Calculated properties

compound  space group  system  method  remark  result  experiment
tetragonal NaInTe$_2$  I4/mcm, #140  after r2SCAN+rVV10 structural relaxation  B3LYP  -  calculated minimum vertical gap between the valence and conduction bands 1.84 eV  -
vulcanite CuTe  Pmmn  -  r²SCAN  -  enthalpy of formation -0.08 eV atom⁻¹  formation enthalpy = -23.6 kJ/mol (powder, 298 K, emf)
AlB2-type ScB2  P6/mmm  -  BLYP  -  bulk elastic modulus 181 GPa  bulk modulus = 196 GPa (powder, high-pressure X-ray diffraction)
C15 ZrV$_2$  Fd-3m, #227  -  vdW-DF-cx  -  cell length a 7.266 Å  a = 7.416 Å (MgCu2 type)
chalcopyrite AgGaS$_2$  I-42d, #122  -  B3LYP  -  shear modulus (isotropic average) 23.3 GPa; tensile modulus (isotropic) 61.5 GPa; polycrystalline Poisson's ratio ν 0.321; elastic constant C$_{11}$ 79.6 GPa; elastic constant C$_{12}$ 46.3 GPa; elastic constant C$_{13}$ 47.6 GPa  shear modulus = 19 GPa, Young's modulus = 52 GPa, Poisson's ratio = 0.37, C11 = 87.9 GPa (chalcopyrite, Brillouin scattering), C12 = 58.4 GPa (tetragonal, single crystal, 298 K), C13 = 59.2 GPa (tetragonal, single crystal, 298 K)
downeyite (SeO$_2$)  -  -  PET-OMATPES (a learned potential that was trained on r2SCAN), at its own relaxed structure and not DFT's  -  enthalpy of formation -0.69 eV atom⁻¹  formation enthalpy = -224 kJ/mol
cubic Sr$_2$AlNbO$_6$  Fm-3m, #225  -  r2SCAN+D4  -  static dielectric constant 25.1  static permittivity = 19 (ceramic, at 8.3 GHz, sintered in oxygen)
Na2SrGeS4  R3c  -  rVV10  -  cell length a 23.657 Å; unit cell dimension c 6.991 Å  a = 23.543, c = 6.946 Å (296 K, diffraction)
cubic Laves phase CaAl$_2$  -  -  revPBE+D3  -  elastic constant C$_{33}$ 129 GPa; elastic constant C$_{44}$ 48.7 GPa; elastic constant C$_{66}$ 48.7 GPa  -
cubic Tm$_2$CdS$_4$  Fd-3m, #227  -  r2SCAN0  4f levels left out  calculated band gap E$_g$ 3.11 eV  band gap = 2.4 eV (spinel)
Th3P4-type La$_3$Te$_4$  -  -  r2SCAN+D3  -  cell length a 9.649 Å  a = 9.628 Å (diffraction)
tetragonal CsInCl$_3$  I4/m, #87  -  HSEsol  -  cell length a 16.900 Å; unit cell dimension c 10.974 Å  -
211 MAX phase Nb$_2$AlC  -  -  r2SCANh  without LO-TO splitting  ω$_{max}$(Γ) 644 cm^-1  -
Gd3Ga5O12  Ia-3d  -  HSE06+D3  -  bulk elastic modulus 181 GPa  bulk modulus = 168 GPa (garnet, single crystal, from measured elastic constants, Brillouin scattering)
alpha-Na$_2$MoO$_4$  -  -  r²SCAN  -  cell length a 9.090 Å  a = 9.108 Å (spinel, 298 K)
L21 Rh$_2$CuSn  -  -  rev-vdW-DF2  -  cell length a 6.178 Å  a = 6.146 Å (Heusler)
1T-TiSe2  P-3m1  -  MS2  -  bulk elastic modulus 22 GPa  -
perovskite BaZrS$_3$  Pnma, #62  -  optB88-vdW  -  mean atomic volume 25.1 Å3/atom  -
C15 ZrFe$_2$  -  -  PBE+D3  -  spin magnetic moment of Zr 0.36 Bohr magnetons; spin magnetic moment of Fe 1.81 Bohr magnetons  ordered moment = -0.32 μB (single crystal, for Zr, 4.2 K, polarized and unpolarized neutron diffraction), ordered moment = 2.11 μB (single crystal, for Fe, 4.2 K, polarized and unpolarized neutron diffraction)
1:2 ordered perovskite Ba$_3$MgTa$_2$O$_9$  -  -  rev-vdW-DF2  -  enthalpy of formation -3.23 eV atom⁻¹  -
monoclinic OsGe$_2$  C2/m, #12  -  GGA-PBEsol  -  cell length a 8.998 Å; cell parameter along the b axis 3.091 Å; unit cell dimension c 7.665 Å; crystallographic angle β 119.12 °  -
CoP3  Im-3  -  PBE+D3  -  enthalpy of formation -0.61 eV atom⁻¹  formation enthalpy = -204.6 kJ/mol (298 K)
antiferroelectric orthorhombic PbHfO$_3$  -  -  vdW-DF3-opt2  -  shear modulus (isotropic average) 77.2 GPa; tensile modulus (isotropic) 195 GPa; polycrystalline Poisson's ratio ν 0.263; elastic constant C$_{11}$ 214 GPa; elastic constant C$_{12}$ 95.5 GPa; elastic constant C$_{13}$ 62.4 GPa  -
sulvanite Cu3NbS4  P-43m  -  rVV10  -  enthalpy of formation -0.60 eV atom⁻¹  -
triclinic NaSi$_3$BO$_8$  P-1, #2  -  rVV10  -  calculated band gap E$_g$ 4.93 eV  -
rhombohedral Bi2Se3  R-3m  -  r²SCAN  -  enthalpy of formation -0.43 eV atom⁻¹  formation enthalpy = -139.95 kJ/mol
Tl2Hg3Se4  C2/c  -  revTPSS  -  enthalpy of formation -0.26 eV atom⁻¹  -
NaScSe₂O₆  #62  -  LDA  -  mean atomic volume 13.5 Å3/atom  volume = 14.24 Å³/atom (298 K, diffraction)
La4Ni3O10  Cmce  -  HSE  -  magnetic moment 0.24 μB/atom  -
erlichmanite (OsS$_2$)  -  -  GGA-PBEsol  -  mean atomic volume 14.6 Å3/atom  volume = 14.79 Å³/atom (diffraction)
hexagonal Sc$_2$Al  P6$_3$/mmc, #194  -  rVV10  -  mean atomic volume 21.1 Å3/atom  -
orthorhombic CsPbBr$_3$  Pnma, #62  -  HSE06+D3  -  calculated band gap E$_g$ 2.65 eV  -